Experiment gives KPb2Cl5 (P21/c) a volume of 27.44 Å³/atom (diffraction). Within r²SCAN+D3, KPb2Cl5 (potassium lead chloride) in P2_1/c, monoclinic (remark: it relaxed far from the starting structure) is found to have a volume of 27.1 Å³ per atom.

Experimentally, Cs2SnP2Se6 (P21/c) has a volume of 32.97 Å³/atom (293 K, diffraction). Within PBEsol, Cs2SnP2Se6 in P21/c is found to have a volume of 32.4 Å³ per atom.

Experimentally, BaB6 (Pm-3m) has a formation enthalpy of -79.6 kcal/mol, or -0.493 eV/atom (298 K). Within B3LYP, BaB6 in Pm-3m is found to have a formation energy of -0.49 eV per atom.

In the lab, NaNO2 (Imm2) shows a formation enthalpy of -358.65 kJ/mol (298 K). NaNO2 in Imm2 was studied in optB88-vdW, where its formation energy equals -1.02 eV per atom.